Cd2MgS5Sn2 (No. 166) was studied in DFT (PBEsol) (remark: without LO-TO splitting), where its highest zone-center phonon frequency equals 295 cm⁻¹.

Fe2InSi (P4/mmm) (spins alternating (110) planes) was studied in HISS, where its calculated band gap equals 0.00 eV.

BaBi2 (C2/m) was studied in BEEF-vdW (remark: doubtful), where its density of states within about 0.2 eV of the Fermi level equals 0.433 states/eV per atom.

A15 AlV3 was studied in r²SCAN+SOC, where its volume equals 13.7 Å³ per atom.

Cd12Mo (No. 204) was studied in DFT (PBEsol), where its density of states within about 0.4 eV of the Fermi level equals 0.427 states/eV per atom.

Ge2PdRuSi2 (No. 166) was studied in DFT (PBEsol), where its density of states within about 0.2 eV of the Fermi level equals 0.418 states/eV per atom.

Within PET-OMat-S (machine-learned potential), IrSn8 (No. 189) is found to have an elastic constant C44 of 14.37 GPa and a Poisson's ratio (Hill average) of 0.411.

Within GW (G0W0 from PBEsol), Rb2Se5Si2 (No. 15) (-2.4% biaxial strain in the (001) plane) is found to have a calculated band gap of 3.81 eV.

BiIn4 (No. 64) was studied in BLYP (remark: doubtful: it includes the strain energy of another functional's geometry), where its energy relative to the C2/m structure equals -56.70 meV/atom.

La2CoCuSi4 (Amm2) was studied in PBEsol+SOC, where its density of states within about 0.2 eV of the Fermi level equals 0.447 states/eV per atom.

Within PBEsol+DMFT, LaPbRuSi (No. 11) (+1% uniaxial strain along [010]) is found to have a calculated band gap of 0.00 eV.

Ge2H4O2SSe (No. 7) (at 4 GPa) was studied in GAM, where its mean electron effective mass equals 0.66 electron masses.

InAlB2N4 (I-42m) was studied in DFT (PBEsol), where its elastic constant C33 equals 454.7 GPa, its elastic constant C44 equals 158.5 GPa, its Poisson's ratio (Hill average) equals 0.254, its Vickers hardness (empirical estimate) equals 21.43 GPa, its longitudinal speed of sound in a polycrystal equals 9.207 km/s and its transverse speed of sound in a polycrystal equals 5.286 km/s.

GaO3Ru (No. 148) (on the lattice of RuAlO3) was studied in DFT (PBEsol), where its net magnetic moment equals 0.20 μB per atom.

P4PdSn3 (No. 38) was studied in hybrid DFT (HSE06) (remark: doubtful: it includes the strain energy of another functional's geometry), where its energy relative to the I-42m order equals 63.52 meV/atom.

carbon diselenide (CSe2) (No. 60) was studied in DD-r²SCANH, where its calculated smallest direct gap equals 4.266 eV.

Within DFT (r2SCAN), Co3RuNi4Si4 (Pm) is found to have a spin polarisation near the Fermi level of -31.35 % and a largest spin moment on one atom of 1.302 μB.

In the lab, CdSe (cadmoselite, wurtzite type, P63mc) shows a density of 5.66 g/cm³ (X-ray density). Within r²SCAN+D3(BJ), CdSe (P63/mmc) (started as NiAs type) is found to have a lattice constant a of 3.996 Å, a lattice constant c of 6.632 Å, a density of 6.931 g/cm³, a mean distance to the nearest neighbour of 2.841 Å and a shortest distance from Cd to another atom of 2.841 Å.

potassium hypomanganate (K3MnO4) (No. 121) was studied in hybrid DFT (HSE06), where its largest spin moment on one atom equals 1.799 μB.

When Ba2CdS3 (Pnma) is measured, the volume is 27.77 Å³/atom (diffraction). Within DFT (r2SCAN), Ba2CdS3 (Pnma) is found to have a volume of 28.4 Å³ per atom.

Within DFT (r2SCAN), AgAuInNi (No. 216) is found to have a density of 12.11 g/cm³, a mean distance to the nearest neighbour of 2.772 Å, a lattice constant a of 6.401 Å and a mean distance from the Ni site to its 8 nearest neighbours of 2.772 Å.

Hf5Sb (Cmmm) (at 0.5 GPa) was studied in PET-MAD-S 1.6 (machine-learned potential), where its volume equals 21.4 Å³ per atom.

silver aluminum sulfide (AgAlS2) (No. 40) was studied in DFT (r2SCAN) (remark: doubtful: it includes the strain energy of another functional's geometry), where its energy relative to the I-42d order equals 108.5 meV/atom.

Hg3ZnSe4 (Amm2) was studied in PET-MAD-S 1.6 (machine-learned potential), where its volume equals 27.9 Å³ per atom.

AlCoMnRh (No. 131) was studied in DFT (r2SCAN), where its density of states within about 0.4 eV of the Fermi level equals 0.573 states/eV per atom, its spin polarisation near the Fermi level equals 10.61 %, its largest spin moment on one atom equals 3.433 μB and its energy relative to the F-43m order equals 19.27 meV/atom.

CrMn2Pt (Fm-3m) was studied in DFT (r2SCAN) (remark: doubtful: the run may have ended in a false, metastable or unconverged electronic or spin state), where its volume equals 15.3 Å³ per atom.

Within DFT (PBEsol), CoHf2 (No. 140) is found to have a density of states within about 0.2 eV of the Fermi level of 1.053 states/eV per atom, a shear modulus (Hill average) of 33.62 GPa, a Young's modulus (Hill average) of 93.53 GPa, an elastic constant C11 of 197.8 GPa, an elastic constant C12 of 174.4 GPa and an elastic constant C13 of 83.56 GPa.

Within DFT (r2SCAN), Hf4AlC2As (P-6m2) is found to have a reflectance at 589 nm of 45.92 %, a refractive index at 589 nm of 2.990, an extinction coefficient at 589 nm of 2.489, a refractive index at 193 nm of 1.929 and an extinction coefficient at 193 nm of 1.875.

Within BLYP, Al3Bi8Ga5 (No. 38) is found to have a calculated band gap of 0.00 eV.

Within r²SCAN+rVV10, O5PdS2 (No. 15) (+2.4% biaxial strain in the (010) plane) is found to have a volume of 14.3 Å³ per atom.

Within DFT (PBEsol), Ni5PdPt6 (No. 71) is found to have a net magnetic moment of 0.48 μB per atom.

L12 AgPt3 (No. 221) was studied in WC (remark: doubtful), where its density of states within about 0.2 eV of the Fermi level equals 0.947 states/eV per atom.